DFT results

TPSS gives CrI2 (space group P21, #4) (remark: doubtful) a hole mass (harmonic mean over directions) of 1.889 m_e. DFT (r2SCAN) predicts that Ir2PtPdSi4 (space group Pm, #6) has a density of states within about 0.2 eV of the Fermi level of 0.134 states/eV per atom. DFT (r2SCAN) predicts that wurtzite CuH ((10-10) in-plane biaxial strain of +2%) has a calculated band gap of 0.62 eV. Measurements on SnS2 (P63mc) find a band gap of 2.22 eV (4-layer polytype, optical absorption). HSEsol predicts that 4H-SnS2 has a calculated band gap of 1.88 eV. DFT (PBE) predicts that Ag6STeI2 (space group C2, #5) has a shortest distance from Ag to its first shell of neighbours of 2.548 Å and a longest distance from Ag to its first shell of neighbours of 3.072 Å. MACE-MPA-0 (machine-learned potential) gives ordered Na0.5Li0.5S (space group P3m1, #156) (P3m1 ordering, 75% unlike pairs) an energy of formation of -0.86 eV/atom. LDA (VWN) gives Co2FeCd (space group Fm-3m, #225) a net moment of 1.33 μB/atom. hybrid DFT (HSE06) gives Pb2SnTiO6 (space group Pmm2) a calculated smallest direct gap of 3.423 eV. PET-MAD-S 1.6 (machine-learned potential) predicts that SnGe (space group P63/mmc) has a volume of 24.5 Å³/atom. LDA (VWN) gives SnNiPF (space group P4/mmm, #123) a net moment of 0.18 μB/atom. PBE+U predicts that Ba5EuAu20Zn2 (space group Pmm2, #25) has a volume of 23.9 Å³/atom. DFT (PBE) gives InAlPSb (space group P3m1, #156) (remark: doubtful) a shear modulus (Hill average) of 27.76 GPa, a Young's modulus (Hill average) of 70.72 GPa, an elastic constant C11 of 92.60 GPa, an elastic constant C12 of 36.91 GPa, an elastic constant C13 of 24.26 GPa and an elastic constant C33 of 112.8 GPa. MACE-MPA-0 (machine-learned potential) gives L12 TiPd3 a longitudinal speed of sound in a polycrystal of 5.654 km/s, a transverse speed of sound in a polycrystal of 3.092 km/s and an elastic Debye temperature of 415.1 K. DFT (PBEsol) gives ZnSnO3 (space group R32) (at 2.5 GPa) (remark: doubtful) a static permittivity of 14.2. optB88-vdW gives NbMo (space group Pm-3m, #221) (remark: without LO-TO splitting) a top optical phonon of 248 cm-1. DFT (PBEsol) gives Cd3SeTe2 (space group I-4m2, #119) ([100] axis strained uniaxially by -3.6%) a volume of 31.8 Å³/atom. MACE-MPA-0 (machine-learned potential) gives Ti2WMoSi4 (space group Pmm2, #25) (remark: doubtful: it relaxed to a cell whose proportions differ from the given one's by over 8%) a volume of 14.4 Å³/atom. In experiments on unstrained BaZrO3 (cubic perovskite, Pm-3m), the smallest direct gap is 4.89 eV (UV-visible transmittance). HSE06@PBE gives cubic perovskite BaZrO3 ((110) in-plane biaxial strain of -1.6%) a calculated smallest direct gap of 5.138 eV. DFT (PBE) predicts that Ti2MnFe (space group P4/mmm, #123) has an energy of formation of -0.35 eV/atom. As measured, unstrained SiC (P63mc) has a volume of 10.34 Å³/atom (diffraction). DFT (PBEsol) predicts that 2H-SiC (space group P63mc) (+1.5% biaxial strain in the (0001) plane) has a volume of 10.7 Å³/atom. Experiment gives AgAl (R-3m) a volume of 17.18 Å³/atom (diffraction). PET-OMat-S (machine-learned potential) predicts that AgAl (space group P3m1, #156) has a volume of 17.0 Å³/atom. DFT (PBE) predicts that SrHfNi2Ga2 (space group Imm2, #44) (P = 0.5 GPa) has a density of states within about 0.2 eV of the Fermi level of 0.688 states/eV per atom. PBE+U predicts that Ba4FeVO8 (space group Cmmm, #65) has an energy of formation of -2.76 eV/atom. DFT (PBEsol) gives RuNiSi2 (space group P21, #4) ([010] axis strained uniaxially by -1%) a volume of 11.9 Å³/atom. DFT (r2SCAN) predicts that fluorite-type NiSi2 ([001] axis strained uniaxially by -1.5%) (remark: without LO-TO splitting) has a top optical phonon of 352 cm-1. WC predicts that PbGeSSe (space group Pmm2, #25) (cell parameters taken from PbSnSSe) has a calculated band gap of 0.25 eV. DFT (PBEsol) gives AlInGa2S6 (space group R3) a volume of 18.7 Å³/atom. DFT (PBEsol) gives crednerite CuMnO2 ([010] axis strained uniaxially by +0.75%) (remark: doubtful) a density of states within about 0.2 eV of the Fermi level of 0.112 states/eV per atom, a spin polarisation near the Fermi level of 62.97 % and a uniaxial stress, positive in tension of 1.290 GPa. DFT (PBEsol) predicts that Ta4NbVN6 (space group P-6, #174) (P = 2.5 GPa) has a density of states within about 0.4 eV of the Fermi level of 0.190 states/eV per atom. DFT (PBE) predicts that RuNiAl2 (space group P4/mmm, #123) (shear strain of +1.5% between the [100] and [001] directions) has a lowest optical phonon at the zone centre (negative if imaginary) of 157.9 cm⁻¹. HSE06@PBE gives ZrSiC2 (space group R3m) (+1.6% uniaxial strain along [0001], other dimensions held) a calculated band gap of 1.75 eV. SCAN gives NbCo (space group Pm-3m, #221) a density of states within about 0.2 eV of the Fermi level of 0.376 states/eV per atom, a mean Fermi velocity of 5.453 10⁵ m/s, a spin polarisation near the Fermi level of 21.20 % and a largest spin moment on one atom of 1.635 μB.